DFT results

formula  method  G (polycrystalline average) [GPa]  Young's modulus of a randomly oriented polycrystal [GPa]  ν_iso  elastic constant C11 [GPa]  elastic constant C12 [GPa]  elastic constant C13 [GPa]  expt.
413 MAX phase AlN3Ti4  DFT (PBEsol)  161  386  0.197  433  110  111  shear modulus 127 GPa (polycrystal, 295 K, ultrasonic pulse-echo), Young's modulus 310 GPa (polycrystal, less than 1 vol% TiN), Poisson's ratio 0.22 (polycrystal, 295 K, ultrasonic pulse-echo)